DFT results

[EAM (force field)] Co3Ni2Pd2 in #160: lowest zone-center optical phonon frequency (negative if imaginary) = 47.66 cm-1
[DFT (PBE)] AsMnNa in #129, shear strain of +4.5% between the [110] and [001] directions: mean nearest-neighbour distance = 2.694 Å, minimum first-shell coordination distance d_min of Na = 3.036 Å, d_max from Na to its first coordination shell = 3.720 Å
[DFT (PBEsol)] GaIn2O6Sc in #146, shear strain of +3.6% between the [11-20] and [0001] directions (remark: doubtful): direction-averaged hole mass mh (harmonic mean) = 1.957 m₀
[DFT (PBE)] AlNbO6Pb2 in #123, at the lattice parameters of Pb2FeNbO6: theoretical smallest direct gap = 1.272 eV
[DFT (PBE)] NbO10Ta2V in #38: volume = 16.7 Å³ per atom
[DFT (PBEsol)] TaGe2 (tantalum digermanide) in #139, [100] axis strained uniaxially by +3%: volume = 16.1 Å³ per atom [experiment: unstrained TaGe2 (P6222): volume = 15.79 Å³/atom (diffraction)]
[AM05] beta-CuPd, -2% isotropic strain within the (001) plane (remark: without LO-TO splitting): maximum zone-center phonon frequency (no LO-TO splitting) = 241 cm-1
[DFT (PBEsol)] C5Hf2Nb2Ti in #160: calculated density = 9.602 g/cm^3, mean nearest-neighbour distance = 2.227 Å, lattice constant a = 3.171 Å, lattice parameter c = 38.78 Å, average of the 6 shortest interatomic distances from the Ti site = 2.196 Å
[DFT (PBE)] CdZnTe2 in R3m: theoretical smallest direct gap = 1.118 eV
[DFT (PBE)] GePd2 in #194, 3 GPa: relative volume change = -1.941 %
[DFT (PBEsol)] PdPt3 in Fm-3m: volume = 15.0 Å³ per atom
[DFT (PBEsol)] Au3InSn in P2/m, on the lattice of Au3InBi (remark: doubtful: the k-mesh, or the interpolation on it, may be too coarse): density of states N(E) averaged over approximately EF ± 0.2 eV = 0.305 states/eV per atom
[DFT (r2SCAN)] CaO12Sn2SrZr4 in #139: theoretical bandgap energy = 3.21 eV
[rev-vdW-DF2] CuGeO2 in P4/nmm: volume = 13.4 Å³ per atom
[GFN1-xTB (tight binding)] SiGe in Pmna, -3% biaxial strain in the (001) plane: volume = 22.3 Å³ per atom
[DFT (PBEsol)] Co2Cu3 in #166, +1.5% isotropic strain within the (0001) plane: volume = 11.2 Å³ per atom